Simulation summary

According to PBEsol, the MgNiIn (100) surface (space group Pnma) (12.8 Å thin film) has an E_vac − E_F of 4.14 eV.

At the r2SCAN level, YbNi2Si2 (space group I4/mmm) (remark: doubtful: the average over energy may be far from the value at the Fermi level itself, and can even change the other way) shows an electronic DOS in a window of about ±0.4 eV centered on the Fermi energy of 2.420 states/eV per atom.

According to HSE06, Ca2MgTe2S (space group Immm) (remark: doubtful: the cell and its end members may not have kept one structure) has an energy of mixing ΔE_mix (reference states: Ca2MgS3 and Ca2MgTe3, both in space group Immm) of 41.73 meV atom⁻¹.

At the PBEsol level, a Rh(W) center in hexagonal tungsten mononitride (space group P-6m2) (1 of 18 replaced) shows an energy of substitution of 0.05 eV.

At the PBEsol level, an Y(Ba) center in rhombohedral barium bismuthate (space group R-3) (1 of 6 replaced) shows a calculated widest band gap in the vicinity of the Fermi level of 0.718 eV and a calculated HOMO-LUMO energy gap ΔE_HL of 0.000 eV.

According to LDA, the LaBiO4 (001) surface (space group C2/c) (10.3 Å thin film) has an ionization energy of 5.95 eV.

At the HSE06 level, the RuRh2Pt6 (010) surface (space group C2/m) (5.8 Å thin film) shows an E_vac − E_F of 5.50 eV.

According to LDA, F substituting for S (next to 4 Zn) in CdZn4S2Se3 (space group Imm2) (1 in 6) (remark: doubtful: it includes the strain energy of another functional's geometry) has an energy of substitution of 0.14 eV.

According to LDA, a neutral Co(Si) center in CaCo2SiP (space group I4mm) (supercell of 25 atoms) has an electronic DOS in a window of about ±0.4 eV centered on the Fermi energy of 0.698 states/eV per atom.

At the r²SCAN+SOC level, an In(Al) center in Y4AlS3 (space group Cmmm) (1 of 4 replaced) (remark: doubtful: it includes the strain energy of another functional's geometry) shows an energy of substitution of -0.19 eV.

At the LDA level, Ag3Sn (space group I4/mmm) shows a calculated electronic band gap of 0.00 eV. Experimentally, Ag3Sn (Pmmn) has a band gap of 0 eV (a metal, no gap).

According to HSE06, the (001) facet of strontium mononitride (SrN) (space group C2/m) (13.3 Å thin film) has an E_vac − E_F of 1.56 eV.

At the r²SCAN+D3(BJ)-ATM level, the Ca5Mg (11-20) surface (space group P-6m2) (3.8 Å thin film) shows a surface energy σ of 0.58 J/m2.

At the PBEsol level, RhCo4 (space group I4/mmm) shows a formation energy from the elements of 0.07 eV per atom.

According to r²SCAN+D3(BJ), PNF2 (space group Cmc21) has a volume per atom of 13.4 Å³ per atom. As measured, it has a volume of 14.20 Å³/atom (diffraction).

According to PET-OMat-S (machine-learned potential), a neutral Ge interstitial in Ge3Si2 (space group Imm2) (30-atom cell, Ge-rich) has a ΔE_f of 3.48 eV.

According to r2SCAN, MgRhSb (space group F-43m) has an electronic DOS in a window of about ±0.4 eV centered on the Fermi energy of 0.567 states/eV per atom.

At the r²SCAN-L level, manganese aluminum (MnAl) (space group Pm-3m) shows an electronic DOS in a window of about ±0.4 eV centered on the Fermi energy of 0.750 states/eV per atom, a spin polarization ratio near the Fermi energy of -23.91 % and a largest atomic spin magnetic moment of 2.963 μB. Experimentally, MnAl (τ, P4/mmm) has an ordered moment of 1.94 μB (for Mn).

According to r²SCAN+rVV10+SOC, a Sn(V) center in NiV2Se6 (space group C2/m) (1 of 6 replaced) has an electronic DOS in a window of about ±0.4 eV centered on the Fermi energy of 0.387 states/eV per atom.

At the r²SCAN+D3(BJ)-ATM level, a neutral Si vacancy in Lu2Si2O7 (space group P21/c) (44-atom cell) shows a net spin magnetisation per cell of 4 μB and a largest atomic spin magnetic moment of 0.896 μB.

At the M06-SX level, ScNi2Au (space group P4/mmm) (remark: doubtful) shows an electronic DOS in a window of about ±0.4 eV centered on the Fermi energy of 0.175 states/eV per atom.

At the SOGGA level, a neutral V(O) center (next to 1 Ti and 1 Zr) in Pb3Zr2TiO9 (space group P3m1) (30-atom cell, μ_i = μ_i(pure element)) (remark: doubtful: it includes the strain energy of another functional's geometry) shows a ΔE_f of 4.77 eV.

According to rVV10, a neutral Ge(i) center in ordered Sn0.5Ge0.5O (space group P4/nmm) (supercell of 32 atoms) has a calculated widest band gap in the vicinity of the Fermi level of 0.381 eV and a calculated HOMO-LUMO energy gap ΔE_HL of 0.000 eV.

At the r2SCAN level, a Sn(Ge) center (next to 6 Ni and 3 Pd) in PdNiGe (space group P31m) (1 of 9 replaced) shows a lattice parameter a of 6.230 angstrom, a length of lattice vector c of 3.659 angstrom, a ⟨d_NN⟩ (dopant site, 9-fold coordination) of 2.544 angstrom and a relative change in volume per atom of 2.212 %.